MACE-MPA-0 (machine-learned potential) predicts that Sn8CuAu in C222 (remark: without LO-TO splitting) has a top zone-centre optical mode of 130 cm^-1.

PET-MAD-S 1.6 (machine-learned potential) gives NbHfCN in P-6m2 (remark: without LO-TO splitting) a top zone-centre optical mode of 637 cm^-1.

PET-MAD-S 1.6+D3(BJ) (machine-learned potential) predicts that MoWSe4 in P-6m2 ((0001) plane strained biaxially by +1.5%) (remark: without LO-TO splitting) has a top zone-centre optical mode of 349 cm^-1.

GGA-PBEsol gives wurtzite InAs (remark: without LO-TO splitting) a top zone-centre optical mode of 211 cm^-1. Experimentally, InAs (P63mc) has a highest zone-centre phonon of 217.2 cm⁻¹ (nanostructure, 78 K, Raman scattering).

GGA-PBEsol gives Cu4NH in P-43m (in the Cu4NF lattice) (remark: without LO-TO splitting) a top zone-centre optical mode of 838 cm^-1.

MACE-MPA-0 (machine-learned potential) predicts that GaIn2Li4Sb in R-3m (remark: without LO-TO splitting) has a top zone-centre optical mode of 306 cm^-1.

r²SCAN gives Na3As-type Li3P ((0001) plane strained biaxially by +1%) (remark: without LO-TO splitting) a top zone-centre optical mode of 492 cm^-1.

GGA-PBE gives ReO3-type WO3 ((001) plane strained biaxially by +0.75%) (remark: without LO-TO splitting) a top zone-centre optical mode of 546 cm^-1.